First-principles data

As measured, SrGa2Te4 (Cccm) has a = 6.74, b = 11.621, c = 11.634 Å (diffraction, on the paper's own axes). At the r2SCAN meta-GGA level, SrGa2Te4 (Cccm) shows a lattice constant a of 6.774 Å, a b of 11.79 Å, a c lattice constant of 11.85 Å, a ρ_calc of 5.173 g cm⁻³ and an average nearest-neighbor distance ⟨dNN⟩ of 2.756 Å. At the r2SCAN meta-GGA level, Sc4PSeS2 (P2/m) (+2% biaxial strain in the (100) plane) shows a lattice constant a of 6.399 Å, a b of 3.816 Å, a c lattice constant of 6.684 Å, a ρ_calc of 3.831 g cm⁻³, an average nearest-neighbor distance ⟨dNN⟩ of 2.635 Å and a smallest first-neighbour distance of selenium of 2.758 Å. Experimentally, unstrained InBi (tetragonal PbO (B10) type, P4/nmm) has a = 5 Å (X-ray diffraction). At the r2SCAN meta-GGA level, InBi (indium bismuthide) (P4/nmm) (+2.4% biaxial strain in the (110) plane) shows a lattice constant a of 4.884 Å, a c lattice constant of 5.437 Å, a ρ_calc of 8.298 g cm⁻³, an average nearest-neighbor distance ⟨dNN⟩ of 3.093 Å, a smallest first-neighbour distance of bismuth of 3.093 Å and a distance from Bi to its farthest first-shell neighbor of 3.093 Å. According to r2SCAN meta-GGA, SrCaPd2CuGe3 (P1) (+2% uniaxial strain along [001]) has a lattice constant a of 6.069 Å, a b of 6.077 Å, a c lattice constant of 9.034 Å, a ρ_calc of 6.401 g cm⁻³, an average nearest-neighbor distance ⟨dNN⟩ of 2.643 Å and a smallest first-neighbour distance of copper of 2.387 Å.